Computed values

zinc-blende AlN, under uniaxial strain of +0.75% in the [111] direction by PBEsol -> volume 10.5 Å³/atom; vs measured: unstrained AlN (P63mc): volume 10.43 Å³/atom (diffraction)
HfPt3S3Se5 (Pm) by HSE06+D3(BJ) (remark: doubtful: it includes the strain energy of another functional's geometry) -> formation energy -0.72 eV/atom
WB2 (R-3m) by HSE06 -> density of states within about 0.2 eV of the Fermi level 0.086 states/eV per atom
monoclinic AlGa2PO7 (Cm, no. 8) by r2SCAN -> lattice constant a 6.271 Å, lattice constant b 7.932 Å, lattice constant c 5.006 Å, density 4.353 g/cm³, mean distance to the nearest neighbour 1.693 Å, β of the conventional cell 108.5 °
trigonal CoNiCuSn2 (P3m1, no. 156), under biaxial strain of +1% in the (11-20) plane by PBEsol -> lowest optical phonon at the zone centre (negative if imaginary) 104.2 cm⁻¹
orthorhombic AlTaO4 (Cmmm, no. 65) by SG4 -> lowest optical phonon at the zone centre (negative if imaginary) 108.9 cm⁻¹
rhombohedral CsBrCl2 (R-3m, no. 166) by PBEsol -> static dielectric constant 8.2
monoclinic CaLaCoCu (C2, no. 5) by PBEsol -> volume 21.6 Å³/atom